Calculated properties

Mn₂IrAl [F4̄3m] / r2SCAN meta-GGA / volume per atom 14 Å3/atom
CuMn(CO₃)₂ [P2₁/c] / r2SCAN+U / volume per atom 10 Å3/atom
Ca₃P₂ [Pnma] / r2SCAN meta-GGA / volume per atom 25 Å3/atom
AlRhZrO₅ [Pbca] / r2SCAN meta-GGA / volume per atom 10 Å3/atom
YMo₂N₅ [C2] / r2SCAN meta-GGA / volume per atom 16 Å3/atom
CaCrAs [P4/nmm] / r2SCAN meta-GGA / volume per atom 21 Å3/atom
β-Ga₂O₃ [C2/m] / r2SCAN meta-GGA / volume per atom 10 Å3/atom [observed: volume 10.44 Å³/atom (273 K, diffraction)]
Be₂AlPN₄ [Pmn2₁] / r2SCAN+rVV10 / volume per atom 8 Å3/atom
Mg₂TaN₃ [Immm] / B3LYP / volume per atom 10 Å3/atom
ScWAs₃ [Pmn2₁] / r2SCAN+rVV10 / volume per atom 18 Å3/atom
SmAgUO₅ [P2₁/c] / r2SCAN meta-GGA / volume per atom 15 Å3/atom
CuGe₂O₅ [I4/mcm] / r2SCAN meta-GGA / volume per atom 11 Å3/atom
MnCoNi3Be2Si [P4/nmm] / r2SCAN meta-GGA / volume per atom 10 Å3/atom
Ta₂Ru₃ [C2/m] / r2SCAN meta-GGA / volume per atom 15 Å3/atom
FePd₆ [C2/m] / r2SCAN meta-GGA / volume per atom 15 Å3/atom
Nb₃CrFe₃Co₃Ge₂ [P3m1] / r2SCAN meta-GGA / volume per atom 14 Å3/atom
Li₂TaO₃(OH) [I4̄] / r2SCAN meta-GGA / volume per atom 10 Å3/atom
HfGa [C2/c], spin polarization neglected / r2SCAN meta-GGA / volume per atom 19 Å3/atom [observed: HfGa (Pbcm): volume 18.35 Å³/atom (diffraction)]
Ba2GaSe3 [C2/m] / r2SCAN meta-GGA / volume per atom 35 Å3/atom
Ru₃Au₅ [Cmmm] / r2SCAN meta-GGA / volume per atom 16 Å3/atom
Sb3Te2S [P-3m1] / vdW-DF3-opt2 / volume per atom 30 Å3/atom
Nb3Ag5 [P21/m] / r2SCAN meta-GGA / volume per atom 18 Å3/atom
Sr₅GeAs₂ [P2₁/c] / r2SCAN meta-GGA / volume per atom 34 Å3/atom
CaFe2O3 [Pmmn] / r2SCAN+U / volume per atom 13 Å3/atom
AgTiNbO₅ [P1̄] / r2SCAN meta-GGA / volume per atom 13 Å3/atom
RuIr11 [Cmmm] / r2SCAN meta-GGA / volume per atom 14 Å3/atom
EuTiCr₃As₅ [P6₃mc] / r2SCAN meta-GGA / volume per atom 19 Å3/atom
Ti₅Co₂NiC₅ [Pmma] / DFT (PBEsol) / volume per atom 10 Å3/atom
IrMo₃O₁₂ [P1] / r2SCAN+U / volume per atom 13 Å3/atom
V₂WMo [F4̄3m] / r2SCAN meta-GGA / volume per atom 14 Å3/atom
SrNbO₂ [P1̄] / r2SCAN meta-GGA / volume per atom 16 Å3/atom
Zr₂Ir₆B [Fm3̄m] / r2SCAN meta-GGA / volume per atom 15 Å3/atom